Computed values

AM05 run on La2SiO5 [#15], -3% biaxial strain in the (001) plane finished: computed minimum direct energy gap = 4.216 eV
r2SCAN run on alpha-B, +0.8% biaxial strain in the (11-20) plane finished: computed minimum direct energy gap = 2.054 eV; vs experiment: B (amorphous): smallest direct gap = 1.38 eV (film, from spectral dependence of imaginary permittivity, optical constants)
PBE0 run on AlO [#44], -3% biaxial strain in the (010) plane finished: computed minimum direct energy gap = 3.761 eV
LDA run on SnSeO [#144], -1% biaxial strain in the (0001) plane finished: computed minimum direct energy gap = 1.251 eV
sX-LDA run on TiAg3NaTe4 [#215] finished: computed minimum direct energy gap = 1.843 eV
WC run on InNa5F8 [#82] finished: computed minimum direct energy gap = 4.533 eV
HSE06 run on NaRhSe2 [R-3m] finished: computed minimum direct energy gap = 1.823 eV
HSE06+D3(BJ) run on MoW2Se4Te2 [#156] finished: computed minimum direct energy gap = 1.304 eV
rev-vdW-DF2 run on PtSi2O4 [#14], -2% uniaxial strain along [100] finished: computed minimum direct energy gap = 0.950 eV
r2SCAN0 run on Bi2Sr4S [#139] finished: computed minimum direct energy gap = 1.762 eV
r2SCAN+D3(BJ) run on TlOCl [#59] finished: computed minimum direct energy gap = 1.393 eV
r2SCANh run on In8N2AsP3Sb2 [#5] finished: computed minimum direct energy gap = 0.452 eV
HSE06 run on Au3NO3Se [#161] finished: computed minimum direct energy gap = 1.428 eV
HSE06 run on ZnGeO3 [#155] finished: computed minimum direct energy gap = 3.896 eV
evGW0@r2SCAN run on Ge2H8N2 [#14], at 2 GPa finished: computed minimum direct energy gap = 5.213 eV
HSE06 run on In2CdCu2Se5 [#8], -1.6% biaxial strain in the (001) plane finished: computed minimum direct energy gap = 0.619 eV, E_strained − E_unstrained = 2.847 meV/atom, average in-plane normal stress (+ tensile, − compressive) = -1.124 GPa
HSE06+D3 run on C8H9NOS [#2], at 3 GPa finished: computed minimum direct energy gap = 4.456 eV, hole effective mass (harmonic mean over directions) = 1.947 m_0
SCAN0 run on Cs3SbO4 [#44] finished: computed minimum direct energy gap = 5.383 eV
HSE06@PBE run on Cd6S2Se3Te [#6] finished: computed minimum direct energy gap = 1.078 eV
r2SCANh run on CuScBaS3 [#63] finished: computed minimum direct energy gap = 1.904 eV; vs experiment: band gap = 2.06 eV (powder, diffuse reflection spectroscopy)
GW (G0W0@r2SCAN) run on CaSrO4 [#12] finished: computed minimum direct energy gap = 5.482 eV
RS-DDH run on InSeCl7 [#1] finished: computed minimum direct energy gap = 5.043 eV
PBE0 run on PbInAlMgO6 [#146] finished: computed minimum direct energy gap = 3.811 eV
HSE06+D3(BJ) run on C2H5Cl [P21/c], at 3 GPa finished: computed minimum direct energy gap = 7.223 eV
r2SCAN+rVV10 run on Sn2S3 [R-3] finished: computed minimum direct energy gap = 0.916 eV
HSE06 run on B2Al2NP3 [#156] finished: computed minimum direct energy gap = 0.482 eV
WC run on Al3In2AsP4 [#160], +1.6% biaxial strain in the (0001) plane, other dimensions held finished: computed minimum direct energy gap = 1.110 eV
HSE06 run on NbScCaBaO6 [#146] finished: computed minimum direct energy gap = 4.861 eV, hole effective mass (harmonic mean over directions) = 3.015 m_0
DSH run on Hf3Pb2CaO9 [#65], at 1.5 GPa finished: computed minimum direct energy gap = 5.015 eV
LDA run on AgBC4N4 [#215] finished: computed minimum direct energy gap = 4.399 eV
HSE06 run on stannite SnZnCu2Se4, +6.75% shear strain between [110] and [001] finished: computed minimum direct energy gap = 0.517 eV; vs experiment: unstrained SnZnCu2Se4 (tetragonal (kesterite or stannite), I-4): band gap = 0.95 eV (300 K, spectroscopic ellipsometry)
HSE06 run on HgLiCsTe2 [#119] finished: computed minimum direct energy gap = 1.529 eV, hole effective mass (harmonic mean over directions) = 0.398 m_0